BiBa<sub>4</sub>As in Cmcm, No. 63 by PET-OMAD-S (machine-learned potential) => ΔE<sub>f</sub> -0.79 eV per atom
AlInPAs in R3m, No. 160, (0001)-plane biaxial strain: -1% by PBEsol => volume 23.7 Å³ per atom
AlB<sub>3</sub>P<sub>4</sub> in Pmm2, No. 25, under 1.5 GPa by LDA (remark: doubtful: the gap is so narrow that the bands may be crossed or inverted) => calculated band-gap energy 0.09 eV
VCsBr<sub>3</sub> in P6<sub>3</sub>/mmc, No. 194, (0001)-plane biaxial strain: +3% by PBEsol => magnetic moment per atom 0.60 μ_B/atom
CoRhRuTa in Pmmm, No. 47, under 7.5 GPa by LDA => N(E) within ~0.2 eV of E<sub>F</sub> 0.926 states/eV per atom, average v<sub>F</sub> 3.817 10⁵ m/s
GaP by HSE06@PBE => calculated band-gap energy 2.23 eV [measured: band gap = 2.3 eV (zincblende, 300 K)]
FeTh<sub>2</sub>N<sub>3</sub> in Immm, No. 71 by MACE-MPA-0 (machine-learned potential) => volume 14.3 Å³ per atom
Al<sub>7</sub>GaAs<sub>8</sub> in P-4m2, No. 115, (001)-plane biaxial strain: +3% by SCAN => calculated band-gap energy 1.42 eV
Al<sub>3</sub>Mn<sub>6</sub>ZrAs<sub>3</sub> in P-6m2, No. 187 by PBEsol => calculated band-gap energy 0.00 eV
TaLaO<sub>4</sub> in Cmc2<sub>1</sub>, No. 36, (001)-plane biaxial strain: -1.2% by PBE => lattice parameter a 3.924 Å, lattice parameter b 14.81 Å, c lattice constant 5.731 Å, D<sub>calc</sub> 7.653 g/cm³, average nearest-neighbor distance 2.032 Å, smallest first-neighbour distance of tantalum 1.913 Å [measured: TaLaO4 (Cmc21): a = 3.946, b = 14.706, c = 5.664 Å (diffraction, on the paper's own axes)]
Mg<sub>2</sub>AsCl in P3m1, No. 156, (0001)-plane biaxial strain: +2.4% by PBE => volume 24.5 Å³ per atom
Zr4CoPt3Si4 in Pm by SevenNet-l3i5 (machine-learned potential) => modulus of rigidity (Hill average) 60.84 GPa, VRH Young's modulus 163.8 GPa, Hill-averaged Poisson ratio 0.346, aggregate compressional wave velocity V<sub>P</sub> 5.199 km/s, v<sub>t</sub> (polycrystal) 2.521 km/s, elastic-constant Debye temperature T<sub>D</sub> 333.3 K